Simulation summary

monoclinic GeSnSSe (Cm) | DFT-HSE06 (remark: doubtful: it relaxed to a cell whose proportions differ from the given one's by over 8%) | calculated band gap: 1.51 eV
TiSiC2 (R3m) | DFT-HSE06 | calculated band gap: 2.07 eV
monoclinic Ca5P8 (C2/m) | DSH | calculated band gap: 2.02 eV
hexagonal titanium(IV) telluride (P63mc), +3% biaxial strain parallel to (0001) | r²SCAN+D3(BJ) | calculated band gap: 0.00 eV; vs experiment: unstrained TiTe2 (P-3m1): band gap = 0 eV (metallic, no gap)